Computed values

LiAlVO4 [Imma] / DFT-r2SCAN / volume 10 Å³ per atom
fcc Ni, spin-paired calculation / DFT-r2SCAN / volume 10 Å³ per atom; vs observed: Ni (Fm-3m): volume 10.94 Å³/atom (diffraction)
PbMg2I6 [P-31m] / r2SCAN+rVV10 / volume 37 Å³ per atom
TiW2B6 [P63/mmc] / DFT-PBE / volume 9 Å³ per atom
triclinic CuHo₂Ge₄O₁₂ [No. 2] / DFT-PBE / volume 14 Å³ per atom; vs observed: volume 13.06 Å³/atom (diffraction)
trigonal TlFeS₂O₈ [No. 147] / DFT-r2SCAN / volume 14 Å³ per atom
hexagonal HgSrO₂ [No. 194] / HSEsol / volume 20 Å³ per atom; vs observed: HgSrO2 (P3221): volume 20.14 Å³/atom (diffraction)
CaSc2O4 [Cmcm] / DFT-PBE / volume 12 Å³ per atom; vs observed: CaSc2O4 (Pnma): volume 12.20 Å³/atom (diffraction)
triclinic WScO₄ [No. 2] / DFT-r2SCAN / volume 11 Å³ per atom
tetragonal IrRhMn [No. 107] / DFT-r2SCAN / volume 14 Å³ per atom
rhombohedral PON [No. 160] / DFT-PBE / volume 16 Å³ per atom
hexagonal PtBaS [No. 194] / DFT-r2SCAN / volume 24 Å³ per atom
tetragonal TiMn₄O₆ [No. 82] / r2SCAN+U / volume 14 Å³ per atom
orthorhombic MnLaO₃ [No. 43] / DFT-PBE / volume 14 Å³ per atom; vs observed: MnLaO3 (Pnma): volume 12.24 Å³/atom (diffraction)
monoclinic Dy₂O₃ / DFT-r2SCAN / volume 14 Å³ per atom; vs observed: Dy2O3 (Ia-3): volume 15.01 Å³/atom (diffraction)
Bi3Cr3O11 [Pn-3] / r2SCAN+U / volume 11 Å³ per atom
cubic RhZrSb [No. 216] / DFT-r2SCAN / volume 21 Å³ per atom
cubic MoMgO₄ [No. 216] / DFT-r2SCAN / volume 26 Å³ per atom; vs observed: MoMgO4 (C2/m): volume 13.23 Å³/atom (293 K, diffraction)
tetragonal LuOCl [No. 129] / DFT-HSE06 / volume 19 Å³ per atom
BaCrSe3 [P63/mmc] / DFT-r2SCAN / volume 25 Å³ per atom
orthorhombic AuSr [No. 63], spin-paired calculation / DFT-PBE / volume 30 Å³ per atom; vs observed: AuSr (P21/m): volume 29.10 Å³/atom (diffraction)
cubic K₂SiF₆ / DFT-PBE / volume 16 Å³ per atom; vs observed: volume 14.99 Å³/atom (diffraction)
tetragonal Cu₂Pt₁₅Hf₃ [No. 99] / DFT-PBE / volume 16 Å³ per atom
triclinic Hf₂Y₂O₇ [No. 1] / DFT-r2SCAN / volume 13 Å³ per atom
tetragonal TlPd₂Hf₂ [No. 127] / DFT-r2SCAN / volume 19 Å³ per atom
rhombohedral Cs₂MgTe₂O₆ [No. 166] / r2SCAN+rVV10 / volume 19 Å³ per atom
CsLuCdS3 [Cmcm] / DFT-r2SCAN / volume 28 Å³ per atom
monoclinic MnBaKO₃ [No. 11] / r2SCAN+U / volume 18 Å³ per atom
tetragonal ScMnN₂ [No. 141] / DFT-r2SCAN / volume 10 Å³ per atom
CaFeMo2O8 [Immm] / r2SCAN+U / volume 20 Å³ per atom
hexagonal AlBaSi [No. 187] / DFT-r2SCAN / volume 28 Å³ per atom
orthorhombic Al₄Cd₂Nb₃Zr₅ [No. 25] / DFT-r2SCAN / volume 19 Å³ per atom